compound & symmetry & functional & result & observed \\
\hline
AlGaP$_{2}$Te$_{4}$Se$_{4}$ & P1 & hybrid DFT (HSE06) & ρ$_{calc}$ 4.420 g/cm^3; mean NN distance 2.337 Å; lattice parameter a 6.554 Å; unit-cell parameter b 6.576 Å; lattice parameter c 8.643 Å; avg. distance from Al to its 4 NNs 2.527 Å & - \\
Cu$_{2}$Ag$_{2}$Al$_{3}$ intermetallic & P1 & DFT (r2SCAN) & ρ$_{calc}$ 6.870 g/cm^3; mean NN distance 2.609 Å; lattice parameter a 4.717 Å; unit-cell parameter b 4.761 Å; lattice parameter c 4.809 Å; avg. distance from Ag to its 12 NNs 2.781 Å & - \\
TaV$_{8}$Mo intermetallic & C2/m & DFT (r2SCAN) & ρ$_{calc}$ 8.127 g/cm^3; mean NN distance 2.530 Å; lattice parameter a 12.47 Å; unit-cell parameter b 4.272 Å; lattice parameter c 5.305 Å; β (conventional cell) 98.20 ° & - \\
LaYSi$_{2}$O$_{7}$ & C2 & DFT (r2SCAN) & ρ$_{calc}$ 4.350 g/cm^3; mean NN distance 1.753 Å; lattice parameter a 7.096 Å; unit-cell parameter b 9.163 Å; lattice parameter c 4.734 Å; β (conventional cell) 100.8 ° & - \\
BaYTeSeH & Pmmm & hybrid DFT (HSE06) & ρ$_{calc}$ 4.983 g/cm^3; mean NN distance 2.732 Å; avg. distance from Se to its 2 NNs 2.797 Å; avg. distance from Te to its 2 NNs 2.969 Å & - \\
Mn7AsP3 & P-6m2 & DFT (r2SCAN) & ρ$_{calc}$ 6.348 g/cm^3; mean NN distance 2.368 Å; lattice parameter a 7.064 Å; lattice parameter c 3.343 Å; avg. distance from P to its 8 NNs 2.471 Å; avg. distance from As to its 8 NNs 2.406 Å & - \\
Ba$_{3}$Be$_{3}$As$_{2}$PH$_{3}$ & R3 & hybrid DFT (HSE06) & ρ$_{calc}$ 4.821 g/cm^3; mean NN distance 1.939 Å; lattice parameter a 7.056 Å; lattice parameter c 14.93 Å; avg. distance from P to its 3 NNs 2.313 Å; avg. distance from As to its 3 NNs 2.426 Å & - \\
LaCuSTe & P2$_{1}$/c & hybrid DFT (HSE06) & ρ$_{calc}$ 6.353 g/cm^3; mean NN distance 2.542 Å; lattice parameter a 6.516 Å; unit-cell parameter b 7.772 Å; lattice parameter c 7.504 Å; β (conventional cell) 94.97 ° & a = 6.495, b = 7.769, c = 7.466 Å (153 K, X-ray diffraction, on the paper's own axes) \\
Mg$_{2}$Au$_{3}$AgHg$_{3}$ intermetallic & Cm & DFT (PBEsol) & ρ$_{calc}$ 13.59 g/cm^3; mean NN distance 2.876 Å; lattice parameter a 9.510 Å; unit-cell parameter b 4.084 Å; lattice parameter c 8.961 Å; β (conventional cell) 108.7 ° & - \\
bismuth molybdenum tungsten oxide Bi$_{4}$MoWO$_{12}$ & Cm & DFT (r2SCAN) & ρ$_{calc}$ 8.724 g/cm^3; mean NN distance 2.046 Å; lattice parameter a 16.16 Å; unit-cell parameter b 3.817 Å; lattice parameter c 8.255 Å; β (conventional cell) 102.2 ° & - \\
niobium vanadium oxide NbV$_{3}$O$_{10}$ & P1 & DFT (r2SCAN) & ρ$_{calc}$ 3.805 g/cm^3; mean NN distance 1.723 Å; lattice parameter a 5.461 Å; unit-cell parameter b 5.462 Å; lattice parameter c 6.244 Å; avg. distance from Nb to its 6 NNs 2.037 Å & - \\
LaPtSiGe & Amm2 & DFT (r2SCAN) & ρ$_{calc}$ 8.846 g/cm^3; mean NN distance 2.660 Å; lattice parameter a 4.349 Å; unit-cell parameter b 4.397 Å; lattice parameter c 17.07 Å; avg. distance from Si to its 3 NNs 2.481 Å & - \\
WTa$_{6}$ intermetallic & C2/m & DFT (r2SCAN) & ρ$_{calc}$ 16.98 g/cm^3; mean NN distance 2.817 Å; lattice parameter a 18.86 Å; unit-cell parameter b 4.632 Å; lattice parameter c 2.858 Å; β (conventional cell) 95.94 ° & - \\
cadmium zinc mercury oxide Cd$_{3}$ZnHg$_{2}$O$_{6}$ & C2/m & DFT (r2SCAN) & ρ$_{calc}$ 8.606 g/cm^3; mean NN distance 2.053 Å; lattice parameter a 5.882 Å; unit-cell parameter b 10.38 Å; lattice parameter c 5.707 Å; β (conventional cell) 94.91 ° & - \\
Zr$_{4}$TaNb$_{4}$V$_{3}$N$_{4}$ & I4mm & DFT (r2SCAN) & ρ$_{calc}$ 8.049 g/cm^3; mean NN distance 2.266 Å; lattice parameter a 4.635 Å; lattice parameter c 21.63 Å; mean shortest distance from Ta to any other atom 2.743 Å; mean shortest distance from V to any other atom 2.234 Å & - \\
titanium phosphide TiP$_{4}$ & C2/c & DFT (r2SCAN) & ρ$_{calc}$ 3.318 g/cm^3; mean NN distance 2.260 Å; lattice parameter a 5.373 Å; unit-cell parameter b 11.33 Å; lattice parameter c 6.091 Å; β (conventional cell) 111.9 ° & - \\